First-principles data

LiGaGeO4 (R-3) by DFT (r2SCAN) => mh (∥ ab) 7.8 mₑ, mh* along c 20 mₑ
intermetallic BaIrAl4 (Pmma) by DFT (r2SCAN) => unscreened intraband plasma energy 3.48 eV, lowest of the three principal unscreened plasma energies 2.99 eV, lowest-energy plasmon 12.82 eV, solar absorptance of an opaque sample 49 %, visible light transmittance of a 10 nm film 25 %, width of the photon-energy range with hyperbolic dispersion 0.00 eV
lanthanum copper silicide LaCuSi (I41md) by DFT (r2SCAN) => mean atomic volume 21 Å3/atom [lab value: LaCuSi (P63/mmc): volume = 21.41 Å³/atom (diffraction)]
silver platinum telluride Ag3Pt3Te8 (R-3m) by r2SCAN+rVV10 => first-neighbor distance r(Pt–Te) 2.70 Å, first-neighbor distance r(Ag–Te) 2.72 Å